DFT results

According to HSE06+D3(BJ), S substituting for Se (site 7 of 7) in BaGa4Se7 (Pc) (1 in 14) has a calculated widest gap near the Fermi level of 2.570 eV and a calculated gap between filled and empty levels of 2.570 eV. In the lab, undoped BaGa4Se7 (Pc) shows a band gap of 2.91 eV (80 K).

According to PBEsol, C<sub>6</sub>NbTa<sub>3</sub>W<sub>2</sub> (P-62m) has a volume of 10.9 Å³/atom.